How well do first-principles methods describe C3H10CuO8 (P-1)?

Volume: calculated: r2SCAN+rVV10 8.25 Å³/atom | expt.: 8.66 Å³/atom (293 K, diffraction)